Simulation summary

Compound; Symmetry; Case; Method; Result; measured
Au2 Ge1 S1 Se2; Cmc2_1, no. 36; -; HSE06+D3; "computed direct band gap 0.62 eV; computed band gap in the presence of spin-orbit coupling 0.31 eV; volumetric mass density 7.97 g/cc; E_hull (compound itself excluded from the hull) 153 meV/atom"; -
F5 Li2 Nb1 O1; Cm, no. 8; -; HSE06; computed direct band gap 6.12 eV; -
Cs2SiSe4; C2/m; -; HSE06; "computed direct band gap 2.97 eV; computed band gap in the presence of spin-orbit coupling 2.91 eV"; -
brannerite-type zinc metavanadate; -; -; HSE06; computed direct band gap 3.72 eV; smallest direct gap = 2.6 eV (powder, diffuse reflectance)
Ag2 Ge1 Mg1 Se4; I-4, no. 82; -; HSE06; "computed direct band gap 1.58 eV; computed band gap in the presence of spin-orbit coupling 1.52 eV"; -
Cs1 Hg1 Sc1 Te3; Cmcm, no. 63; -; HSE06; "computed direct band gap 1.49 eV; computed band gap in the presence of spin-orbit coupling 1.24 eV"; -
β-chromium(III) phosphate; -; -; r2SCAN+U+rVV10; computed direct band gap 2.97 eV; -
Cu1 K1 Te2; P2_1/c, no. 14; -; HSE06; computed direct band gap 1.58 eV; -
Cd2 Mg1 Te3; Cc, no. 9; -; r2SCAN+rVV10; computed direct band gap 1.76 eV; -
WZ indium arsenide; -; -; HSE06; computed direct band gap 0.47 eV; InAs (wurtzite, P63mc): band gap = 0.48 eV (nanostructure, 10 K, polarized photocurrent spectroscopy)
beta-lead orthovanadate; -; -; HSE06; "computed direct band gap 4.17 eV; computed band gap in the presence of spin-orbit coupling 3.99 eV"; -
ScSeS; P-1; -; HSE06; computed direct band gap 1.86 eV; -
rhombohedral lanthanum oxyfluoride; -; -; HSE06; "computed direct band gap 5.86 eV; computed band gap in the presence of spin-orbit coupling 5.85 eV; volumetric mass density 6.06 g/cc; E_hull (compound itself excluded from the hull) -58 meV/atom"; LaOF (CaF2 type, Fm-3m): density = 6 g/cm³ (X-ray density from lattice constants, X-ray diffraction)
cubic boron arsenide; -; -; HSE06; "computed direct band gap 4.11 eV; computed band gap in the presence of spin-orbit coupling 1.76 eV"; smallest direct gap = 4.12 eV (298 K, ellipsometry), band gap = 1.81 eV (cubic)
Li2WF6; P-31m; -; r2SCAN+U; computed direct band gap 2.31 eV; -
Bi2 La2 O12 Ti3; Pc, no. 7; -; HSE06; "computed direct band gap 3.89 eV; computed band gap in the presence of spin-orbit coupling 3.76 eV"; -
N6 Sc2 Ti2 Zr1; Cmcm, no. 63; -; HSE06; "computed direct band gap 0.90 eV; computed band gap in the presence of spin-orbit coupling 0.33 eV"; -
Cu1 Hg1 In1 Te3; C222_1, no. 20; -; HSE06; "computed direct band gap 0.64 eV; computed band gap in the presence of spin-orbit coupling 0.38 eV"; -
Ga2TeSe2; Cc; -; HSE06; "computed direct band gap 1.31 eV; computed band gap in the presence of spin-orbit coupling 1.25 eV"; -
HgGa4Sb4Te; R3m; -; HSE06; "computed direct band gap 0.47 eV; computed band gap in the presence of spin-orbit coupling 0.19 eV"; -
Ga1 O6 Sc3; R-3, no. 148; non-spin-polarized; r2SCAN; computed direct band gap 5.06 eV; -
O8 Sb3 Ta1; Pc, no. 7; -; HSE06; "computed direct band gap 3.86 eV; computed band gap in the presence of spin-orbit coupling 3.50 eV"; -
VN; I4/mmm; -; r2SCANh; "computed direct band gap 0.93 eV; volumetric mass density 5.91 g/cc; E_hull (compound itself excluded from the hull) 33 meV/atom"; VN (B1 rock-salt, Fm-3m): density = 6.102 g/cm³ (calculated from X-ray lattice constant)
CaAl2Se4; Cccm; -; HSE06; "computed direct band gap 4.06 eV; computed band gap in the presence of spin-orbit coupling 3.87 eV"; -